Calculated properties

Within HSE06 hybrid DFT, SrSi<sub>7</sub>P<sub>10</sub> (space group P1) is found to have a calculated VBM–CBM gap of 1.4 eV.
Within r2SCAN meta-GGA, Gd<sub>3</sub>NbO<sub>7</sub> (space group Cmcm) is found to have a calculated VBM–CBM gap of 3.0 eV.
Experimentally, YRu3B2 (P6/mmm) has a band gap of 0 eV (a metal, no gap). YRu3B2 (space group P6/mmm) was studied in r2SCAN meta-GGA, where its calculated VBM–CBM gap equals 0.0 eV.
HfSe (space group P-6m2) was studied in r2SCAN+rVV10, where its calculated VBM–CBM gap equals 0.0 eV.
Within r2SCANh, LiScO<sub>2</sub> (lithium scandate) (space group I4<sub>1</sub>/amd) is found to have a calculated VBM–CBM gap of 5.5 eV.
Within r2SCAN meta-GGA, A15 Mo<sub>3</sub>Sn (space group Pm-3n) is found to have a calculated VBM–CBM gap of 0.0 eV.
Sr<sub>2</sub>AuSb (space group Fm-3m) was studied in HSE06 hybrid DFT, where its calculated VBM–CBM gap equals 0.9 eV.
Measurements on CaSiN2 (Pbca) find an optical gap of 4.5 eV (at an unstated temperature, by diffuse reflectance). CaSiN2 (space group Cmce) was studied in r2SCANh, where its calculated VBM–CBM gap equals 3.3 eV.
Pr<sub>2</sub>SnSi<sub>2</sub>S<sub>8</sub> (space group Cc) was studied in GW (G₀W₀@HSE06) (remark: 4f levels left out), where its calculated VBM–CBM gap equals 3.6 eV.
alpha-zinc pyrovanadate was studied in HSE06 hybrid DFT, where its calculated VBM–CBM gap equals 4.0 eV.
KPF<sub>6</sub> (potassium hexafluorophosphate) (space group R-3) was studied in HSE06 hybrid DFT, where its calculated VBM–CBM gap equals 10.1 eV.
Experiment gives Ca5Al2Sb6 (Pbam) an optical gap of 0.65 eV (Ca5Ga2As6 type, optical absorption). Ca<sub>5</sub>Al<sub>2</sub>Sb<sub>6</sub> (space group Pbam) was studied in HSE06 with spin-orbit coupling, where its calculated VBM–CBM gap equals 0.6 eV.
HfZr2N4 (space group Pnma) was studied in HSE06 hybrid DFT, where its calculated VBM–CBM gap equals 2.0 eV.
SrPd<sub>4</sub>Si (space group P6/mmm) was studied in r2SCAN meta-GGA, where its calculated VBM–CBM gap equals 0.0 eV.
Tl<sub>3</sub>AlF<sub>6</sub> (thallium hexafluoroaluminate) (space group R-3) was studied in HSE06 hybrid DFT, where its calculated VBM–CBM gap equals 4.8 eV.
Within HSE06 hybrid DFT, Cs2PBr5 (space group I4mm) is found to have a calculated VBM–CBM gap of 3.2 eV.